{"compound": "GeBiSbTe4", "system": "sheet, +2% biaxial strain in its plane", "method": "DFT-HSE06", "remark": "doubtful", "electron affinity [eV]": 4.67}
{"compound": "GeTiCSn", "space_group": "Pmm2", "system": "+1% biaxial strain in the (001) plane", "method": "PET-OMAD-S (machine-learned potential)", "energy relative to the unstrained cell [meV/atom]": 0.633, "mean in-plane stress, positive in tension [GPa]": 0.507}
{"compound": "Ba3Al2Sn2", "space_group": "Immm", "system": "+2.4% (001) biaxial strain", "method": "DFT-PBEsol", "theoretical band gap [eV]": 0.00}
{"compound": "ordered Sn0.125Ge0.25Si0.625", "space_group": "R3m", "method": "DFT (LDA)", "formation energy [eV/atom]": 0.08}
{"compound": "CsNaPdI2Br4", "space_group": "I-4m2", "system": "at 3 GPa", "method": "DFT-r2SCAN", "volume [Å³/atom]": 30.6}
{"compound": "Mo3IrO8", "space_group": "R-3", "system": "-2.4% (0001) biaxial strain, out-of-plane dimension fixed", "method": "DFT-HSE06", "net magnetic moment [μB/atom]": 0.42}
{"compound": "ordered Mg0.2Zn0.8S", "space_group": "R3m", "system": "+1% (0001) biaxial strain", "method": "DFT (LDA)", "theoretical smallest direct gap [eV]": 2.128}
{"compound": "Mg4HfSiO8", "space_group": "C2/m", "system": "uniaxially strained by +2% along [010]", "method": "PET-OMAD-S (machine-learned potential)", "volume [Å³/atom]": 10.8}
{"compound": "InY2AlN4", "space_group": "P3m1", "system": "-1% (0001) biaxial strain", "method": "DFT-PBEsol", "theoretical smallest direct gap [eV]": 1.169}
{"compound": "ScVSn2", "space_group": "Pmn21", "system": "magnetic ordering: ferromagnetic", "method": "DFT-PBE", "remark": "doubtful: it includes the strain energy of another functional's geometry", "formation energy [eV/atom]": -0.10}
{"compound": "Na2Ca6BiSbO12", "space_group": "R-3", "method": "SevenNet-l3i5 (machine-learned potential)", "elastic constant C44 [GPa]": 49.30, "Poisson's ratio (Hill average)": 0.278, "longitudinal speed of sound in a polycrystal [km/s]": 5.552, "transverse speed of sound in a polycrystal [km/s]": 3.079, "elastic Debye temperature [K]": 424.4}
{"compound": "TaNb2C3", "space_group": "Immm", "method": "DFT (LDA)", "remark": "without LO-TO splitting", "highest zone-center phonon frequency [cm-1]": 652}
{"compound": "Nb3Zn", "space_group": "Pmm2", "method": "DFT-PBEsol", "remark": "doubtful", "mean Fermi velocity [10⁵ m/s]": 3.014}
{"compound": "Pb2SnI6", "space_group": "P-3m1", "system": "-1.5% (0001) biaxial strain", "method": "rVV10", "lattice constant a [Å]": 4.517, "lattice constant c [Å]": 21.19, "density [g/cm³]": 5.743, "mean distance to the nearest neighbour [Å]": 3.255, "shortest distance from Sn to its first shell of neighbours [Å]": 3.231, "longest distance from Sn to its first shell of neighbours [Å]": 3.231}
{"compound": "Ni", "space_group": "Fd-3m", "system": "at 4.5 GPa", "experimental value": "Ni (fcc, Fm-3m) at ambient pressure: ordered moment 0.6 μB (for Ni, 0 K, neutron diffraction)", "method": "DFT (LDA)", "density of states within about 0.2 eV of the Fermi level [states/eV per atom]": 2.029, "spin polarisation near the Fermi level [%]": -58.79, "largest spin moment on one atom [μB]": 0.463, "enthalpy relative to the hcp structure [meV/atom]": 274.4}
{"compound": "theta-Al2O3", "space_group": "C2/m", "method": "revPBE+D3(BJ)", "mean electron effective mass [m_e]": 0.39}
{"compound": "ordered In0.5Al0.5N", "space_group": "R3m", "method": "DFT (LDA)", "volume [Å³/atom]": 12.6}
{"compound": "3R-MoSSe", "system": "uniaxially strained by -1% along [11-20]", "experimental value": "MoSSe (P3m1): optical gap 1.68 eV (film, 1 layer, photoluminescence)", "method": "PBE+D3(BJ)", "theoretical band gap [eV]": 0.68}
{"compound": "Ga3Se2S", "system": "sheet, +3% biaxial strain in its plane", "method": "DFT-PBE", "mean distance to the nearest neighbour [Å]": 2.461, "height between the outermost atoms [Å]": 4.831, "shortest distance from Se to its first shell of neighbours [Å]": 2.521, "longest distance from Se to its first shell of neighbours [Å]": 2.538}
{"compound": "HfSiO4", "space_group": "I41md", "experimental value": "HfSiO4 (I41/amd): volume 10.73 Å³/atom (diffraction)", "method": "MACE-MPA-0 (machine-learned potential)", "volume [Å³/atom]": 10.3}
{"compound": "Ti", "space_group": "P6/mmm", "experimental value": "a = 4.625, c = 2.813 Å (ω, hexagonal, 298 K); Ti (phase not stated): density 4510 kg/m³ (100 K)", "method": "DFT-PBEsol", "density [g/cm³]": 4.825, "mean distance to the nearest neighbour [Å]": 2.671, "lattice constant a [Å]": 4.515, "lattice constant c [Å]": 2.799, "shortest distance from Ti to another atom [Å]": 2.607}
{"compound": "GaBiAl2O6", "space_group": "Pm", "method": "HSE06@PBE", "theoretical band gap [eV]": 3.43}
{"compound": "MnFe4Pt2Ni3", "space_group": "Pm", "method": "DFT-PBE", "volume [Å³/atom]": 12.6}
{"compound": "wurtzite BAs", "experimental value": "BAs (cubic, F-43m): bulk modulus 148 GPa", "method": "MS2", "bulk modulus [GPa]": 148}